Compound	Symmetry	Case	expt.	Method	Calculated electronic band gap [eV]
MnPtNi2	P2/m	-	-	DFT-PBE	0.00
beta-gallium(II) selenide	-	pressurized to 1.5 GPa	GaSe (P63/mmc) at ambient pressure: band gap = 2.0 eV	HSE06@PBE	1.51
InAlS3	R3c	-	-	DFT (LDA)	1.39
PdRuSi2	Pmc21	-	-	DFT-PBE	0.00
Ga4Se3S	P3m1	under +1.2% shear between [11-20] and [0001]	-	HSE06@PBE	1.75
Lu2Ge2O5	P-3m1	-	-	optB88-vdW	0.89
BaSrTi2O6	Amm2	-	Ba0.5Sr0.5TiO3 (alloy, Pm-3m): optical gap = 3.05 eV (film, spin-coated at 5500 rpm on Si(100), annealed 850 C, reflectance Tauc plot)	DFT-HSE06	3.49
potassium thioantimonate (K3SbS4)	Cmc21	biaxial ε∥ = +2%, (001) plane	-	HSE06@PBE	3.22
Y3Si6N11	P4bm	pressurized to 9 GPa	-	GFN1-xTB (tight binding)	0.55
LaYAl2O6	Imm2	under +3.6% shear between [001] and [100]	-	HSE06@PBE	6.08
Heusler Ni2MnIn	-	biaxial ε∥ = -1.6%, (001) plane	-	PW91	0.00
TiReS4	P-6m2	pressurized to 4 GPa	-	rev-vdW-DF2	0.00
SrSnO3	Imma	-	SrSnO3 (Pnma): band gap = 4.16 eV	HSEsol	2.98
Sn3Si	P-6m2	-	-	DFT-r2SCAN	0.00
WSSe	P3m1	+2.4% biaxial strain in the (0001) plane	WSSe (P3m1): optical gap = 1.84 eV (film, 1 layer, photoluminescence band centre)	DFT (LDA)	0.34
Ga3AlAs3Sb	Cm	under +1.8% shear between [010] and [100]	-	HSE06@PBE	1.06
Pb3F5I	Cmc21	-	-	DFT (LDA)	2.92
barium monosilicide (BaSi)	Cmcm	pressurized to 0.5 GPa	-	DFT-PBE	0.00
dipotassium monofluorophosphate (K2PO3F)	Pnma	uniaxially strained by -1.2% along [100]	-	DFT-PBEsol	4.60
Pb2SSe	R-3m	-	PbS0.5Se0.5 (alloy, Fm-3m): band gap = 0.33 eV (300 K)	DFT-HSE06	0.92
BiSbTe3	P21/m	(001) plane strained biaxially by +1%, remaining dimensions unchanged	-	HSE03	0.37
barium selenide (BaSe)	Fm-3m	at the lattice parameters of PbSe	unstrained BaSe (NaCl type, Fm-3m): band gap = 3.42 eV (single crystal, 2 K, indirect, X conduction band to Gamma valence band)	GW (G₀W₀@PBE)	2.53
GeSiO4	P21	biaxial ε∥ = +0.75%, (001) plane	-	B3LYP	6.07
Cu3GeO4	Cm	-	-	DFT-PBE	0.00
Si5C3	Cm	biaxial ε∥ = -2.4%, (001) plane	-	DFT-r2SCAN	0.00
Cs2PdI6	I4/mmm	biaxial ε∥ = -1%, (001) plane	-	HSE06@PBE	0.76
In3NPAs	Cm	-	-	DFT-PBE	0.00
6H-SiC	P63mc	started as P63mc (form 2)	band gap = 3.05 eV (6H, 298 K)	PBE0@PBE	3.61
rock-salt aluminum nitride	-	(110) plane strained biaxially by -4.5%, remaining dimensions unchanged	unstrained AlN (wurtzite, P63mc): band gap = 6.2 eV (298 K)	DFT-HSE06	5.37
Cs2SnBr3I3	Fmm2	+1.5% shear strain between [001] and [010]	unstrained Cs2SnBr3I3 (cubic, Fm-3m): band gap = 1.43 eV	MS2	0.74
Mo3ReS8	Pmm2	biaxial ε∥ = -0.8%, (010) plane	-	DFT (LDA)	0.00
ScGaN2	P-4m2	-	-	revPBE	1.79